MoSSe (space group P-6m2) was studied in PBE+D3(BJ), where its lowest optical phonon at the zone centre (negative if imaginary) equals 33.50 cm⁻¹.

An ultrathin sheet of MoSTe (+2% in-plane biaxial strain) was studied in GGA-PBE, where its lowest optical phonon at the zone centre (negative if imaginary) equals 156.1 cm⁻¹.

Within PBE+D3(BJ), SnSSe (space group P2/m) (+1% strain applied along the [001] axis) is found to have a lowest optical phonon at the zone centre (negative if imaginary) of 63.76 cm⁻¹.

Within AM05, BePbSSe (space group R3m) (remark: doubtful: it relaxed to a cell whose proportions differ from the given one's by over 8%) is found to have a lowest optical phonon at the zone centre (negative if imaginary) of 70.29 cm⁻¹.

the scandium indium aluminum nitride Sc$_3$In$_2$Al$_3$N$_8$ (space group C2/m) was studied in PET-OMat-S (machine-learned potential), where its lowest optical phonon at the zone centre (negative if imaginary) equals -185.1 cm⁻¹.

the gallium aluminum arsenide Ga$_2$AlAs$_3$ (space group P3m1) (ε$_{biax}$ = +1.5% in the (0001) plane) was studied in GGA-PBEsol, where its lowest optical phonon at the zone centre (negative if imaginary) equals 54.33 cm⁻¹.

WTaGe2Si2 (space group P4mm) was studied in PET-MAD-S 1.6 (machine-learned potential), where its lowest optical phonon at the zone centre (negative if imaginary) equals 121.6 cm⁻¹.

In the lab, Al0.5Ga0.5N (alloy, P63mc) shows an electronic permittivity of 4.4 (film, in the basal plane, infrared ellipsometry). CuAu-ordered GaAlN$_2$ ((110)-plane biaxial strain: -1.5%, cell clamped out of plane) was studied in GGA-PBE, where its lowest optical phonon at the zone centre (negative if imaginary) equals 251.8 cm⁻¹ and its mean electronic relative permittivity equals 5.124.